* face-centered cubic palladium: GGA-PBEsol mean atomic volume 15 Å³ per atom [experiment: volume = 14.71 Å³/atom (diffraction)]
* RhCu3 (Cmme), at 2 GPa: GGA-PBEsol d<sub>max</sub> from Cu to its first coordination shell 3.084 Å, volume change -1.064 %